Simulation summary

compound; symmetry; case; theory; remark; result; measured
Nb₆InBi(221); Pm3̄, no. 200; -; r²SCAN; -; E_vac − E_F 3.84 eV; -
Cu₂HgSnTe₂S₂; P1, no. 1; -; HSE; -; "calculated smallest direct band-gap energy E_g,dir 0.56 eV; calculated band gap including spin-orbit coupling 0.45 eV"; -
Tm₁₁Rh₄In₉; Cmmm, no. 65; -; r²SCAN; -; mean atomic volume 23.2 Å^3/atom; -
Sr; Fm3̄m, no. 225; NM calculation; r²SCAN; -; mean atomic volume 56.7 Å^3/atom; Sr (Fm-3m): volume = 56.32 Å³/atom (diffraction)
δ′-SrSiO₃; P2₁/c, no. 14; N interstitial (Nᵢ); r2SCAN, against HSE06's band edges; -; "donor CTL below the CB minimum 4.63 eV; defect acceptor level above the valence band edge 3.54 eV; ionisation energy of the defect's deepest level with respect to the closer band edge 2.97 eV"; -
Sr24Nb15VO64; R3m; -; r²SCAN; -; mean atomic volume 15.6 Å^3/atom; -
La₂₀Ag₃CuS₃₂; I4̄, no. 82; -; r2SCANh; -; calculated electronic band gap 1.99 eV; -
DyTl(110); Pm3̄m, no. 221; -; r²SCAN; -; E_surf 0.85 J m⁻²; -
CuGeAsSe; Pca2₁, no. 29; -; r2SCANh; -; "calculated smallest direct band-gap energy E_g,dir 0.69 eV; calculated band gap including spin-orbit coupling 0.64 eV; density 5.57 g/cc; energy above the lowest-energy combination of other phases -8 meV atom⁻¹"; -
NaPd6As4; P-6m2; (10-11) surface; r²SCAN; -; E_surf 0.68 J m⁻²; -
Sr₆Al₇O₁₆; I4̄3d, no. 220; -; r²SCAN; -; "density 3.42 g/cc; energy above the lowest-energy combination of other phases -7 meV atom⁻¹; energy of cohesion 6.05 eV/atom; electronic density of states at the Fermi level N(E_F) 0.08 per eV per atom"; -
FePd₇; I4/mmm, no. 139; -; r²SCAN; -; "G 66 GPa; modulus of elasticity 177 GPa"; -
Ga2TeS2; I41md; -; r2SCAN+rVV10; -; heat of formation -0.69 eV/atom; -
W₅Pt₃(221); Cmmm, no. 65; -; RPBE; on (221), next to Pt and W; RPBE dissociative adsorption energy of N₂ (adjacent fragments) -1.86 eV; -
SnO; Cmce, no. 64; -; rev-vdW-DF2; -; "density 6.16 g/cc; energy above the lowest-energy combination of other phases 120 meV atom⁻¹"; SnO (tP4, P4/nmm): density = 6.45 g/cm³
Co₆C₁₃O₁₂S₂; Cc, no. 9; -; r2SCAN+rVV10; -; mean atomic volume 15.1 Å^3/atom; volume = 16.59 Å³/atom (diffraction)
ZrIn; P4/mmm; -; derived from r2SCAN, and from the RPA on the lowest face (on RPBE's orbitals, with r2SCAN's relaxation); -; Rice–Thomson ratio μb/γ (b = atomic spacing, γ = RPA surface energy) 10.3; -
Aurivillius-phase PbBi₂Nb₂O₉; Cmc2₁, no. 36; -; HSE; -; calculated electronic band gap 3.67 eV; band gap = 2.88 eV
BaSrMgWO₆(001); P4/nmm, no. 129; -; HSE06, as a correction to r2SCAN; "from the mean of two faces 2.0 eV apart; about 1.6 eV less on a face of like energy"; "HSE06 E_vac − E_VBM at the most stable surface 5.87 eV; electron affinity (EA) from the HSE06 hybrid functional 1.47 eV"; -
Ni5O8; R-3m; -; r2SCAN+U+rVV10; -; heat of formation -0.88 eV/atom; -
α-LiAlO₂; R3̄m, no. 166; -; HSE06+D3; -; calculated electronic band gap 8.91 eV; -
TbCoO3; Pnma; -; r2SCANh; 4f levels left out; calculated smallest direct band-gap energy E_g,dir 2.44 eV; -
Ba₄PtTi₃O₁₂; R3̄m, no. 166; -; r²SCAN; -; magnetic moment 0.00 μB per atom; -
ZnInGeAs₃; Cm, no. 8; -; HSE06 with spin-orbit coupling; -; difference between the minimum direct gap and the fundamental gap (HSE06+SOC) 0.00 eV; -